DFT results

Crystal; Symmetry; System; Theory; Result; observed
KTaO3; Pm-3m; +2.4% shear strain between [001] and [110]; HSE06; "calculated minimum direct energy gap 4.133 eV; energy difference ΔE with respect to the unstrained lattice 2.494 meV atom⁻¹; shear stress component 2.629 GPa"; unstrained KTaO3 (Pm-3m): smallest direct gap = 4.35 eV (single crystal, spectroscopic ellipsometry)
CrB-type yttrium monosilicide; Cmcm, No. 63; -; r2SCAN; "density of states N(E) averaged over approximately EF ± 0.2 eV 0.478 states/eV per atom; average band velocity magnitude at EF 4.648 10⁵ m/s"; -
As4CaPb2Zn; I-4, No. 82; -; HSE06; calculated energy band gap 0.2 eV; -
Cd6S2Te3Se; Cm; -; Stillinger-Weber (force field); volume 30 A^3/atom; -
AgCo2La; P4/mmm, No. 123; -; LDA; "density of states N(E) averaged over approximately EF ± 0.2 eV 1.279 states/eV per atom; average band velocity magnitude at EF 2.067 10⁵ m/s; spin polarization near the Fermi level -77.53 %; maximum site-projected spin moment 0.666 Bohr magnetons"; -
AlIn2NP2; P3m1, No. 156; -; HSE06; bulk modulus 90 GPa; -
BaO8TiV2; P-3m1, No. 164; -; HSE06; volume 16 A^3/atom; -
Cu2S3SeSnZn; Cm, No. 8; -; r2SCAN; formation energy -0.6 eV per atom; -